| formula | symmetry | system | measured | theory | remark | result |
|---|---|---|---|---|---|---|
| trigonal BaSi2 | P-3m1 | - | BaSi2 (Pnma): formation enthalpy = -140 kJ/mol, or -0.484 eV/atom (powder, Knudsen effusion vapour pressures) | DFT-r2SCAN | - | formation energy -0.4 eV/atom |
| SrCu2Sn2 | C2/m | (40-1) surface | - | RPBE | - | adsorption energy of O by RPBE -0.59 eV; adsorption energy of CO by RPBE -0.64 eV; adsorption energy of O less that of CO by RPBE 0.05 eV |
| scandium chromium carbide (ScCrC2) | P63/mmc | - | - | r²SCAN+rVV10 | - | largest atomic moment 1.16 μB; magnetisation 0.00 T; size of the spin polarisation at Fermi level 0.00 %; lead of parallel spins over the best other order -65 meV per magnetic atom |
| niobium oxide (NbO) | Pm-3m | (100) slab, slab: large | - | the study of adsorption in HSE06+D4 (starting from r²SCAN's structures) | - | adsorption energy of OH by HSE06+D4 -1.63 eV |
| ordered Hf0.5Zr0.5Tc(311) surface | Fm-3m | - | - | DFT-r2SCAN | - | work function 3.6 eV |
| ZnGeAsP | I212121 | - | - | DFT-HSE06 | - | theoretical band gap 1.7 eV |
| CdC6H6O6N2·5H2O | C2/c | - | - | r²SCAN+rVV10 | - | theoretical least direct gap 4.07 eV |
| Y4ZrRh5 intermetallic | P4/mmm | - | - | DFT-r2SCAN | - | shear modulus 36 GPa; Young's modulus 98 GPa |
| ZrVW intermetallic | Imma | (100) slab | - | DFT-r2SCAN | - | surface energy 2.7 J/m2 |
| rubidium palladium selenide (Rb2PdSe2) | Immm | neutral Se vacancy (V_Se), Se-rich | - | r²SCAN+rVV10 | - | formation energy 2.9 eV |
| TmCl2F | Immm | - | - | r²SCAN+rVV10 | 4f moments left out | magnetic moment 0.0 μB/atom |
| TiGa2 intermetallic | I41/amd | (116) slab | - | RPBE | - | adsorption energy of whole CO2 in RPBE -1.05 eV |
| Nb36GaSi23 | Pmm2 | - | - | DFT-r2SCAN | - | shear modulus 120 GPa; Young's modulus 300 GPa |
| SmPtAs | P63/mmc | - | - | DFT-r2SCAN | - | bulk modulus 120 GPa |
| zinc aluminum oxide (ZnAl10O16) | R3m | - | - | DFT-r2SCAN | - | shear modulus 116 GPa; Young's modulus 294 GPa |
| HfAuGa intermetallic | P-6m2 | (0001) slab | - | DFT-r2SCAN | - | adsorption energy of F by r2SCAN -3.265 eV |